r2SCAN+U gives CaMnO$_3$ (calcium manganese oxide) (#70) a formation energy of -2.38 eV per atom. Measurements on CaMnO3 (Pnma) find a formation enthalpy of -1238 kJ/mol (powder).

DFT-PBE gives simple hexagonal elemental phosphorus a formation energy of 0.44 eV per atom. As measured, P (phase not stated) has a formation enthalpy of -4.2 kcal/mol (relative to solid P4).

DFT-r2SCAN gives MnGa$_2$Se$_4$ (manganese selenogallate) (#82) a formation energy of -0.79 eV per atom.

DFT-HSE06 gives NaLi$_3$(SO$_4$)$_2$ (#147) a formation energy of -1.92 eV per atom.